Crystal; Space group; Case; Method; Cell volume per atom [Å³ per atom]; experiment
trigonal MgCd2ZnO4; #156; -; PET-OMat-S (machine-learned potential); 14.6; -
trigonal HgZnS2; #156; +2% uniaxial strain parallel to [11-20]; DFT (PBE); 23.6; -
rhombohedral HfNbCN; #160; -; DFT (PBE); 11.6; -
cubic aluminum nitride; #216; -; DFT (r2SCAN); 10.5; AlN (P63mc): volume = 10.43 Å³/atom (diffraction)
tetragonal ZnSnO2; #99; -; rev-vdW-DF2; 17.2; -
rhombohedral TiAgAl2; #160; -; EAM (force field); 17.1; -
seifertite (SiO2); Pbcn; -; DFT (r2SCAN); 7.7; SiO2 (P3121): volume = 12.58 Å³/atom (diffraction)
rhombohedral silver nitrate; #160; -; LAK; 12.4; AgNO3 (Pbca): volume = 12.97 Å³/atom (diffraction)
tetragonal Sr2ZrNbO6; #123; -; DFT (PBEsol); 13.5; -
half-Heusler ScAuSn; F-43m; -; DFT (PBEsol); 22.0; volume = 22.04 Å³/atom (diffraction)
Mo3WS8; Imm2; +1.5% uniaxial strain along [100]; PBE+D3(BJ); 17.5; -
cubic BaTiO3; Pm-3m; -; DFT (r2SCAN); 12.9; volume = 12.86 Å³/atom (diffraction)